Computed values

## half-Heusler TiPtGe [F-43m], +1.6% uniaxial strain along [001]
PBEsol results
softest optical mode frequency at q = 0 (negative if unstable): 195.9 cm⁻¹

## monoclinic H2MnO2 [C2/m, no. 12], -1% uniaxial strain parallel to [100]
rev-vdW-DF2 results
volume: 8.7 Å³ per atom
experiment: unstrained H2MnO2 (P-3m1): volume = 8.20 Å³/atom (300 K, diffraction)

## tetragonal YInN2 [P4/mmm, no. 123]
LDA results
remark: without LO-TO splitting
highest Γ-point phonon frequency: 476 cm⁻¹

## tetragonal ordered Zr0.5Ti0.5Se2 [P-4m2, no. 115]
PBEsol results
volume: 21.9 Å³ per atom
experiment: Zr0.5Ti0.5Se2 (P2/m): volume = 23.13 Å³/atom (diffraction)

## Pb3Zr2TiO9 [Amm2]
SevenNet-l3i5+D3(BJ) (machine-learned potential) results
remark: without LO-TO splitting
highest Γ-point phonon frequency: 758 cm⁻¹

## hexagonal Li2ZnVO4 [P-6m2, no. 187]
r2SCAN results
remark: doubtful: it includes the strain energy of another functional's geometry
enthalpy of formation: -2.20 eV atom⁻¹

## Cu2NiPbS4 [I-4], +1.6% uniaxial strain along [001], other dimensions held
PBEsol results
density of electronic states g(E) within roughly 0.2 eV on either side of the Fermi level: 0.710 states/eV per atom

## SnSi3Ge4 [R3m], -3.6% biaxial strain in the (10-10) plane
LDA results
density of electronic states g(E) within roughly 0.2 eV on either side of the Fermi level: 0.092 states/eV per atom
average in-plane stress (tensile positive): -6.107 GPa

## tetragonal Pt2NiCu9 [P4/mmm, no. 123], shear strain of +3.6% between the [001] and [100] directions
PBEsol results
remark: doubtful
density of electronic states g(E) within roughly 0.4 eV on either side of the Fermi level: 0.482 states/eV per atom
shear component of the stress tensor: 3.403 GPa

## Hf2Ge2SeS [P4mm]
LDA results
enthalpy of formation: -1.15 eV atom⁻¹

## orthorhombic AgLiTa2S6 [Cmmm, no. 65]
r2SCAN results
volume: 20.1 Å³ per atom

## hexagonal NbMoTe4 [P-6m2, no. 187], biaxially strained by +3.6% in the (0001) plane, cell otherwise fixed
vdW-DF-cx results
density of electronic states g(E) within roughly 0.2 eV on either side of the Fermi level: 0.549 states/eV per atom

## orthorhombic Fe3Co3Pb2C2 [Pmmm, no. 47]
SevenNet-0 (machine-learned potential) results
volume: 12.1 Å³ per atom

## monoclinic RuCoNi2Si8 [P2/m, no. 10], biaxially strained by +2.4% in the (001) plane, cell otherwise fixed
PBE results
calculated electronic band gap: 0.00 eV

## hexagonal TaPI [P-6m2, no. 187], shear strain of +1.5% between the [11-20] and [1-100] directions
r2SCAN+D3(BJ) results
mean nearest-neighbour (NN) spacing: 2.616 Å
shortest Ta–neighbor distance in the first coordination shell: 2.419 Å
largest Ta–ligand distance in the first coordination shell: 2.824 Å

## monoclinic ordered In0.375Ga0.375Al0.25N [Cm, no. 8]
GFN1-xTB (tight binding) results
volume: 14.4 Å³ per atom